DFT results

[HSE] tetragonal Ga4GeSb2Te (space group I-42m, No. 121): calculated least direct gap = 0.90 eV
[HSE] trigonal GaGeO3 (space group P-31m, No. 162): calculated least direct gap = 4.00 eV, density = 5.08 g/cm³, energy above competing phases = 33 meV/atom
[r²SCAN] Sr4HfO6 (space group R-3c): calculated least direct gap = 4.39 eV
[HSE] tetragonal AgCuCdSiTe4 (space group I-4, No. 82): calculated least direct gap = 1.17 eV, calculated band gap with spin-orbit coupling = 0.94 eV
[HSE] chalcopyrite lithium indium diselenide: calculated least direct gap = 2.61 eV, calculated band gap with spin-orbit coupling = 2.49 eV; vs expt.: LiInSe2 (Pna21): band gap = 2.83 eV (298 K)
[r2SCAN+U] monoclinic CaFeSi2O6 (space group C2/c, No. 15): calculated least direct gap = 3.16 eV
[HSE] tetragonal ordered ZnSn0.5Ge0.5P2 (space group I-4, No. 82): calculated least direct gap = 1.99 eV, density = 4.32 g/cm³, energy above competing phases = 7 meV/atom
[HSE] rhombohedral HoBiO3 (space group R3c, No. 161) (remark: 4f levels left out): calculated least direct gap = 4.50 eV
[HSE] thortveitite-type Ca2As2O7 (space group C2/m): calculated least direct gap = 5.71 eV, calculated band gap with spin-orbit coupling = 5.71 eV
[HSE] rhombohedral ordered GeTe0.5Se0.5 (space group R-3m, No. 166): calculated least direct gap = 0.53 eV
[HSE] orthorhombic Bi2Ga2Al2O9 (space group Pbam, No. 55): calculated least direct gap = 4.16 eV, density = 6.73 g/cm³, energy above competing phases = -6 meV/atom
[HSE] cubic CuMg3O4 (space group Pm-3m, No. 221): calculated least direct gap = 2.00 eV, density = 4.46 g/cm³, energy above competing phases = 56 meV/atom
[HSE] rhombohedral ZnIn2SnO6 (space group R3, No. 146): calculated least direct gap = 3.05 eV, calculated band gap with spin-orbit coupling = 3.02 eV
[HSE] chalcopyrite cadmium silicon arsenide: calculated least direct gap = 1.44 eV; vs expt.: band gap = 1.55 eV (chalcopyrite, at Γ)
[HSE06+D3] orthorhombic Sb2SeS2 (space group Pnma, No. 62): calculated least direct gap = 0.57 eV, calculated band gap with spin-orbit coupling = 0.33 eV, density = 4.89 g/cm³, energy above competing phases = 117 meV/atom; vs expt.: Sb2SeS2 (alloy, Pnma): band gap = 1.42 eV (film, optical transmission)
[r²SCAN] monoclinic Ca3IrO6 (space group P21/c, No. 14): calculated least direct gap = 0.87 eV, calculated band gap with spin-orbit coupling = 0.62 eV